Computed values

crystal & space group & system & functional & remark & result & experiment \\
\hline
orthorhombic LiC & Immm, No. 71 & biaxially strained by -1.2% in the (001) plane & DFT (PBEsol) & - & longest C–neighbour distance in the first coordination sphere 1.257 Å; out-of-plane strain ε_⊥ for the (001) orientation 0.443 % & - \\
marcasite-type FeSe2 & Pnnm & - & PET-MAD-S 1.6 (machine-learned potential) & - & polycrystalline shear modulus in the Voigt-Reuss-Hill approximation 90.80 GPa; polycrystalline Young's modulus (Hill) 216.3 GPa; isotropic Poisson ratio (VRH) 0.191; longitudinal sound velocity v_l (polycrystalline) 5.765 km/s; isotropic aggregate V_S 3.562 km/s; Debye temperature from elastic constants 459.1 K & Debye temperature = 366 K (calorimetric, low-temperature limit) \\
tetragonal ordered Ru2Hf0.5Zr0.5Si2 & P4/mmm, No. 123 & - & PET-OMat-S (machine-learned potential) & - & formation energy -0.74 eV atom⁻¹ & - \\
trigonal ordered W0.5Mo0.5Se1.5Te0.5 & P3m1, No. 156 & biaxially strained by -1.2% in the (0001) plane & PBE+D3(BJ) & - & calculated direct band gap 1.137 eV & - \\
monoclinic In3TeSeS & Cm, No. 8 & biaxially strained by +1% in the (100) plane & PBE+D3(BJ) & - & V/N 31.1 Å^3/atom & - \\
tetragonal CuCrF4 & I4_1md, No. 109 & - & PBE+U & - & total magnetic moment per atom 0.50 μB/atom & - \\
Sn3GeSi2N8 & Pm & -0.75% uniaxial strain along [010] & HSE06@PBE & - & calculated electronic band gap 2.27 eV & - \\
orthorhombic RbMn3NbO9 & Pmn2_1, No. 31 & - & PBE+U & - & a 3.878 Å; lattice constant b 6.272 Å; c 14.85 Å & - \\
trigonal SnSi5C6 & P3m1, No. 156 & +2% [0001] uniaxial strain & PET-OMat-S (machine-learned potential) & - & E_strain 6.283 meV per atom; uniaxial stress σ (positive in tension) 8.388 GPa & - \\
β-Si3N4 & P6_3/m, No. 176 & - & PET-OMat-S (machine-learned potential) & - & V/N 10.6 Å^3/atom & volume = 10.42 Å³/atom (diffraction) \\
trigonal Ge2As2Te5 & P-3m1, No. 164 & (0001) biaxial strain, ε_∥ = +2.4%, ε_⊥ = 0 & rVV10 & without LO-TO splitting & highest Γ-point phonon frequency 166 cm-1 & - \\
orthorhombic ZnSiN2 & - & +1% [100] uniaxial strain & r2SCAN meta-GGA & - & a 5.290 Å; lattice constant b 6.235 Å; c 5.019 Å; ρ 4.874 g/cm³; average nearest-neighbor distance 1.814 Å; shortest bond length from N to its first coordination sphere 1.736 Å & ZnSiN2 (Pna21): a = 5.246, b = 6.28, c = 5.022 Å (powder XRD, on the paper's own axes) \\
WMo3Te8 & P-6m2 & +3% uniaxial strain along [1-100], other dimensions held & rVV10 & doubtful & average electron effective mass 0.87 m0 & - \\
rhombohedral ZrSn3S8 & R-3m, No. 166 & (0001) biaxial strain, ε_∥ = +1.5%, ε_⊥ = 0 & DFT (PBE) & without LO-TO splitting & highest Γ-point phonon frequency 312 cm-1 & - \\
tetragonal Zr2AgCuSi4 & P-4m2, No. 115 & - & PET-OMat-S (machine-learned potential) & - & elastic constant C44 87.68 GPa & - \\
tetragonal Sr2TiNbO6 & P4/mmm, No. 123 & +0.5% [100] uniaxial strain & PET-MAD-S 1.6 (machine-learned potential) & - & V/N 12.6 Å^3/atom & - \\